Within PBE, Co2Cu3Al2 in R3m is found to have a DOS within ~0.2 eV of E_F of 0.715 states/eV per atom, an electron spin polarization in an energy window around E_F of -48.34 % and a largest atomic spin magnetic moment of 1.653 μ_B.
CuAu-I GaAlAs2 was studied in PBEsol (remark: without LO-TO splitting), where its highest-frequency Γ mode without LO–TO splitting equals 367 1/cm.
SnSi2O6 in C222 (+1% uniaxial strain along [010]) was studied in PBE, where its strain energy equals 0.258 meV/atom and its σ_uniaxial (tensile > 0) equals 0.497 GPa.
Within PBEsol, LiNbS3 in R-3 (uniaxial strain ε = -1.5% along [1-100]) is found to have a V/N of 18.8 Å^3/atom.
Within PBEsol, spinel Mg2VO4 (FM state) is found to have a V/N of 10.4 Å^3/atom.
HfZrSi2O8 in I-4m2 (biaxially strained by -0.8% in the (001) plane) was studied in PBE0@PBE, where its calculated minimum vertical band gap equals 8.061 eV.
Ge2As2Te5 in P-3m1 (biaxially strained by -0.8% in the (0001) plane) was studied in rev-vdW-DF2, where its strain energy equals 1.016 meV/atom and its half-trace of the in-plane stress tensor (compression negative) equals -0.740 GPa.
Within PBEsol, fluorite-type Al2Cu (biaxially strained by +1.5% in the (001) plane) is found to have a DOS within ~0.2 eV of E_F of 0.284 states/eV per atom, an average electron speed at the Fermi level of 11.24 10⁵ m/s, a strain energy of 3.305 meV/atom and a half-trace of the in-plane stress tensor (compression negative) of 2.581 GPa.
Within PBE, Cd2ZnTe3 in P3m1 is found to have a V/N of 34.0 Å^3/atom.
InAlPAs in Pmm2 (external pressure of 0.5 GPa) was studied in HSE06@PBE, where its calculated band gap equals 1.63 eV.
TiW in Cmmm was studied in r2SCAN, where its V/N equals 16.0 Å^3/atom.
Experiment gives unstrained LiNbO3 (R3c) a volume of 10.62 Å³/atom (293 K, diffraction). ferroelectric LiNbO3 in R3c (biaxially strained by -0.5% in the (10-10) plane) was studied in PBEsol, where its V/N equals 10.4 Å^3/atom.